Computed values

According to PET-OMAD-S (machine-learned potential), Ge3Si (P-4m2) has a volume of 22.0 Å3/atom.
According to PET-OMat-S (machine-learned potential), ordered Ta0.5Nb0.5Co2 (P-6m2) (+0.8% biaxial strain in the (0001) plane) has a volume of 12.8 Å3/atom.
At the AM05 level, B2 AlRh shows a volume of 13.1 Å3/atom.
At the PBEsol level, CaMgO3Zn (P3m1) shows a volume of 13.6 Å3/atom.
In experiments on BaCoPr2S5 (I4/mcm), the volume is 23.23 Å³/atom (diffraction). At the PBE level, BaCoPr2S5 (I4/mcm) shows a volume of 23.5 Å3/atom.
According to rev-vdW-DF2, Se4Te2Ti3 (P-3m1) has a volume of 23.1 Å3/atom.
At the PBEsol level, ZrTiN2 (R-3m) shows a volume of 10.6 Å3/atom.
At the EAM (force field) level, NiAl3 (R-3m) (remark: doubtful: it relaxed to a cell whose proportions differ from the given one's by over 8%) shows a volume of 15.3 Å3/atom.